Calculated properties

- CrFeAs (Pnma): r2SCAN average volume per atom 14.6 Å³/atom
- triclinic Mg$_{6}$SiSb$_{2}$Te (P1, triclinic): PBE average volume per atom 28.4 Å³/atom
- hexagonal TaNF (P6$_{3}$/mmc, hexagonal): r2SCAN average volume per atom 12.0 Å³/atom
- Cs2AgInCl6 double perovskite: r2SCAN average volume per atom 29.1 Å³/atom [experiment: volume 28.68 Å³/atom (213 K, diffraction)]
- tetragonal Cs$_{2}$FeCl$_{5}$ (P4/mmm, tetragonal): r2SCAN+U+rVV10 average volume per atom 32.4 Å³/atom
- cubic LuB$_{6}$ (Pm-3m, cubic): r2SCAN average volume per atom 9.6 Å³/atom
- LiCaOF (P4/nmm): r2SCAN average volume per atom 11.1 Å³/atom
- monoclinic MgAlTa$_{2}$N$_{5}$ (Cm, monoclinic): r2SCAN average volume per atom 10.9 Å³/atom
- zircon-type TmPO$_{4}$: r2SCAN average volume per atom 11.5 Å³/atom [experiment: volume 11.62 Å³/atom (diffraction)]
- rhombohedral CsSbCl$_{6}$ (R-3, rhombohedral): r2SCAN average volume per atom 30.8 Å³/atom
- tetragonal Sc$_{2}$Ir$_{5}$SiB$_{2}$ (P4/mbm, tetragonal): PBE average volume per atom 13.3 Å³/atom [experiment: volume 13.06 Å³/atom (diffraction)]
- hexagonal V$_{3}$Si (P6$_{3}$/mmc, hexagonal): PBE average volume per atom 13.2 Å³/atom [experiment: V3Si (Pm-3n): volume 13.24 Å³/atom (diffraction)]